Calculated properties

Compound & Symmetry & System & Method & Result & experiment \\
\hline
orthorhombic In2AlAs2Sb & No. 44 & -1% uniaxial strain along [001] & GW (G0W0@PBE) & calculated Eg (direct) 0.793 eV & - \\
trigonal ordered ZnS0.25Se0.25Te0.5 & No. 156 & - & GW (G0W0@PBEsol) & calculated Eg (direct) 1.178 eV & - \\
orthorhombic ordered Si0.5Ge0.5 & No. 40 & -1.6% uniaxial strain along [100] & PBE0 & calculated Eg (direct) 1.574 eV & - \\
ordered WS1.5Se0.5 & - & 2D slab & HSE06 & calculated Eg (direct) 2.303 eV & - \\
monoclinic Ti3Se2O4 & No. 5 & +3% biaxial strain in the (001) plane, other dimensions held & PBE0 & calculated Eg (direct) 2.995 eV & - \\
rhombohedral CaSnS2 & No. 166 & - & PBEsol & calculated Eg (direct) 1.115 eV & - \\
InAl3As4 & Amm2 & -1% biaxial strain in the (010) plane & PBE0@PBE & calculated Eg (direct) 2.535 eV & - \\
monoclinic ordered Mg0.5Zn0.5O & No. 6 & +1% biaxial strain in the (001) plane & HSE06@PBE & calculated Eg (direct) 3.928 eV & Mg0.5Zn0.5O (alloy, P63mc): band gap = 4.5 eV (film) \\
hexagonal ordered Ge0.5Si0.5O2 & No. 186 & at 5 GPa & PBEsol & calculated Eg (direct) 4.388 eV & - \\
ScInAlN3 & P3m1 & -4.5% uniaxial strain along [1-100], other dimensions held & HSE06 & calculated Eg (direct) 3.288 eV & - \\
orthorhombic MnSiN2 & No. 33 & - & HSE03 & calculated Eg (direct) 4.094 eV; largest local spin magnetic moment μ_spin 3.869 μB & - \\
rutile TiO2 & No. 136 & +4.5% shear strain between [001] and [100] & r2SCAN & calculated Eg (direct) 2.146 eV & unstrained TiO2 (rutile, P42/mnm): smallest direct gap = 3.2 eV \\
monoclinic Ge3HfO8 & No. 10 & - & GW (G0W0@PBE) & calculated Eg (direct) 3.445 eV & - \\
tetragonal ordered Sc0.5Al0.5N & No. 123 & -1.5% biaxial strain in the (100) plane & HSE06 & calculated Eg (direct) 1.731 eV & - \\
rhombohedral AlB5N6 & No. 155 & -2% biaxial strain in the (0001) plane & LDA & calculated Eg (direct) 3.805 eV & - \\
rhombohedral ordered Hf0.5Zr0.5O2 & No. 166 & - & PBE0@PBE & calculated Eg (direct) 6.365 eV & - \\